1. Co2PdAl3 (P4/mmm), neutral Pd vacancy, 24-atom cell: r2SCAN meta-GGA maximum displacement of a host atom from its unrelaxed position 0.028 angstrom
2. ZrPtGe (Pnma), (001) facet, 15.3 Å film: HSEsol calculated band-gap energy 0.00 eV
3. K3Cl2I (P-3m1), (11-20) facet, 11.4 Å film: N12-SX E_vac − E_VBM 5.73 eV
4. Sr2LaNbN4 (Pmn2_1), La_i⁰, 32-atom cell: TASK (remark: doubtful: the moment doesn't fit the electron count, so bands are partly filled on this k-mesh) calculated maximum gap around the Fermi energy 1.797 eV, calculated energy separation between the highest filled and lowest empty states 0.000 eV
5. Sc3Zn2Ga (P-3m1), (11-20) facet, 9.3 Å film: r2SCAN meta-GGA work function 3.94 eV
6. Rh2Pd (I4/mmm), (100) surface, 8.1 Å film: BLYP (remark: doubtful: it includes the strain energy of another functional's geometry) specific surface energy 1.39 J/m2
7. RbLi2SbBr6 (R-3), Pb_Sb, 1 in 4: GGA-PBEsol (remark: doubtful: the moment doesn't fit the electron count, so bands are partly filled on this k-mesh) calculated maximum gap around the Fermi energy 2.766 eV, calculated energy separation between the highest filled and lowest empty states 0.000 eV
8. NiBi2O6 (P4_2/mnm): r2SCAN meta-GGA (remark: doubtful) magnetic moment per atom 0.22 μB/atom
9. VIr2 (I4_1/amd), (001) facet, 5.8 Å film: PBEsol+DMFT calculated band-gap energy 0.00 eV
10. ScF3 (R-3c): HSE06 hybrid DFT calculated maximum gap around the Fermi energy 8.872 eV, calculated energy separation between the highest filled and lowest empty states 8.872 eV
11. NbWMo2Se8 (Imm2), V_Se⁰ (site 4 of 4), 24-atom cell: rVV10 (remark: doubtful: the average over energy may be far from the value at the Fermi level itself, and can even change the other way) near-Fermi-level density of states (DOS, window half-width ≈ 0.4 eV) 0.208 states/eV per atom
12. BaMg4Ge3 (P4/mmm), V_Mg⁰, 32-atom cell: GGA-PBEsol near-Fermi-level density of states (DOS, window half-width ≈ 0.4 eV) 0.238 states/eV per atom
13. TaNi3 (P6_3/mmc): r2SCAN meta-GGA lattice parameter a 5.088 angstrom, c lattice constant 4.274 angstrom
14. TiMo3S4Se4 (P3m1), P_S (site 1 of 4), 1 in 16: r2SCAN+D3(BJ)-ATM near-Fermi-level density of states (DOS, window half-width ≈ 0.4 eV) 0.175 states/eV per atom
15. RbKSe5 (Cm): DFT-LDA hole effective mass (harmonic mean over directions) 0.509 m_e
16. ZrPd2In (Fm-3m), (110) facet, 4.6 Å film: HSE06 hybrid DFT work function 4.10 eV
17. SrYZn2Ga2 (P-3m1), (11-20) facet, 8.9 Å film: HSE06 hybrid DFT (remark: doubtful: it includes the strain energy of another functional's geometry) specific surface energy 1.17 J/m2
18. NaAuI4O12 (P1), Ge_I (site 2 of 4), 1 in 8: DD-RSH-CAM calculated maximum gap around the Fermi energy 3.475 eV, calculated energy separation between the highest filled and lowest empty states 3.475 eV, total magnetization of the cell 1 μB, highest spin magnetic moment among all atomic sites 0.367 μB; vs expt.: undoped NaAuI4O12 (P1): band gap = 2.6 eV
19. CaMgPt2Al2 (P-3m1): MACE-MPA-0 (machine-learned potential) Voigt–Reuss–Hill shear modulus 33.39 GPa, Hill-averaged Young's modulus 85.69 GPa, C11 156.5 GPa, C12 76.91 GPa, C13 35.52 GPa, C33 64.36 GPa
20. EuAgSeF, (101) film, about 11 Å thick, with Te for the outermost Se: GGA-PBEsol nearest-neighbor distance averaged over all atoms 2.558 angstrom, distance between the outermost atomic planes 11.31 angstrom, nearest-neighbor distance between a substituted site and the rest of the film 2.722 angstrom
21. Ru2ZnAl3 (P4/mmm), Ag_Zn, 1 in 4: WC (remark: doubtful: it includes the strain energy of another functional's geometry) substitutional energy 0.22 eV
22. V3B3C (Cmcm), (001) facet, 5.9 Å film: r2SCAN meta-GGA calculated band-gap energy 0.00 eV
23. BeCdSnPbAs4 (I-4): GGA-PBEsol formation enthalpy -0.04 eV per atom
24. FrVTe2 (C2/c), (001) facet, 5.6 Å film: r2SCAN meta-GGA conduction band minimum below the vacuum level 3.76 eV
25. MgTiO3 (P-1), (100) facet, 10.0 Å film: PBEsol+U E_vac − E_VBM 5.31 eV
26. K4Ca4As3P (I4mm): DFT-LDA (remark: doubtful: it includes the strain energy of another functional's geometry) excess enthalpy over a mechanical mixture of P4/nmm KCaAs and P4/nmm KCaP 0.595 meV/atom
27. Pd3AsSe (C2/m), (001) surface, 19.2 Å film: GGA-PBEsol nearest-neighbor distance averaged over all atoms 2.451 angstrom, extent of the slab's atomic coordinates along the surface normal 16.77 angstrom, shortest interatomic distance d_min 2.382 angstrom
28. Zn2GaNO2 (Cmc2_1), (100) facet, 14.4 Å film: DFT-LDA E_vac − E_VBM 5.92 eV
29. LaIrIn2 (Cmcm), (010) facet, 5.1 Å film: r2SCAN meta-GGA calculated band-gap energy 0.00 eV
30. Zr4AsSe5 (C2/m): SevenNet-0 (machine-learned potential) formation enthalpy -1.30 eV per atom
31. cubic BaMoO3, K_Ba, 1 in 8: HSE06 hybrid DFT (remark: doubtful: it includes the strain energy of another functional's geometry) substitutional energy 1.69 eV
32. Rh3Sn7 (Im-3m), Rh_Sn⁰ (7-fold site), 40-atom cell, Rh-rich: OFR2 (remark: doubtful: it includes the strain energy of another functional's geometry) formation energy E_f -0.27 eV